First-principles data

AM05 predicts that Hg₄Se₃S in Amm2 ([010] axis strained by -4.5%, remaining dimensions unchanged) has a strain energy per atom of 12.69 meV atom⁻¹ and a tension-positive uniaxial stress of -3.217 GPa.
r2SCAN gives AlSb in F-43m (+1.5% biaxial strain in the (110) plane) a mean atomic volume of 30.1 Å³ per atom. When unstrained AlSb (F-43m) is measured, the volume is 28.86 Å³/atom (diffraction).